| Formula | Symmetry | Case | Functional | Result | experimental value |
|---|---|---|---|---|---|
| Pt<sub>2</sub>Bi<sub>3</sub>Sb | P2<sub>1</sub> | - | DFT-r2SCAN | volume 25.1 A^3/atom | - |
| orthorhombic PtSi | Pnma | - | r²SCAN, harmonic | ω<sub>max</sub>(Γ) (r2SCAN, no LO-TO splitting) 412 1/cm; r2SCAN imaginary soft-mode frequency (most negative value, 0 if none) -29 1/cm; r2SCAN-calculated lowest optical vibrational frequency at Γ (minus sign for imaginary modes) -29 1/cm; r²SCAN maximum phonon frequency ω<sub>max</sub> 420 1/cm; lowest wavenumber of the cell-doubling phonons calculated with r2SCAN (negative if imaginary) 27 1/cm | - |
| CsSmMnSe<sub>3</sub> | Cmcm | - | r²SCAN+rVV10 | volume 31.0 A^3/atom | volume = 31.32 Å³/atom (153 K, diffraction) |
| Pd<sub>3</sub>S | Cmcm | - | r²SCAN, from the optical spectrum | free-carrier plasma frequency ω<sub>p</sub> 2.81 eV | - |
| Y<sub>6</sub>MoO<sub>12</sub> | R-3 | temperature: 300 | DFT-HSE06 | BTE-calculated κ<sub>latt</sub> in the direction of easiest heat flow at 300 K (DFT-HSE06) 3.76 W m⁻¹ K⁻¹; average lattice thermal conductivity without isotope scattering at 300 K from the Boltzmann transport equation using HSE06 3.17 W m⁻¹ K⁻¹; relative contribution of four-phonon processes to the scattering of heat-carrying modes at 300 K, from the Boltzmann transport equation with HSE06 12.3 %; thermal-conductivity-weighted median phonon mean free path at 300 K from HSE06 BTE calculations 28.0 nm; lattice thermal conductivity κ<sub>a</sub> at 300 K (Boltzmann transport, HSE06 hybrid functional) 2.87 W m⁻¹ K⁻¹; b-axis lattice thermal conductivity at 300 K (HSE06, phonon BTE) 2.87 W m⁻¹ K⁻¹ | - |
| β′-TaRu | - | - | DFT-r2SCAN | density ρ 14.91 g/cc; energy above the convex hull of competing phases 77 meV/atom; cohesive energy 7.45 eV per atom; total density of states (TDOS) at E<sub>F</sub> 0.92 per eV per atom | density = 14.83 g/cm³ (L1_0) |
| chalcopyrite CuGaTe2 | I-42d | temperature: 300 | DFT-PBEsol | lattice thermal conductivity along the most conductive direction at 300 K from the Boltzmann transport equation with PBEsol 12.90 W m⁻¹ K⁻¹; average lattice thermal conductivity of the isotopically pure crystal at 300 K (BTE, PBEsol) 13.14 W m⁻¹ K⁻¹; 4ph share of the total scattering rate of heat-carrying phonons in a PBEsol phonon BTE calculation at 300 K 17.6 %; phonon mean free path at 50% cumulative lattice thermal conductivity at 300 K (BTE, PBEsol) 184.5 nm; κ<sub>lat</sub> (a axis, 300 K, PBEsol BTE) 12.90 W m⁻¹ K⁻¹; lattice thermal conductivity along the b axis at 300 K from the Boltzmann transport equation with PBEsol 12.90 W m⁻¹ K⁻¹ | thermal conductivity = 7.4 W/(m K) (300 K) |
| ScHf<sub>3</sub>N<sub>4</sub> | Pm-3m | - | r²SCAN, for the best-conducting or the mean polarisation | lowest plasmon energy for the most conductive or the average polarisation 2.99 eV | - |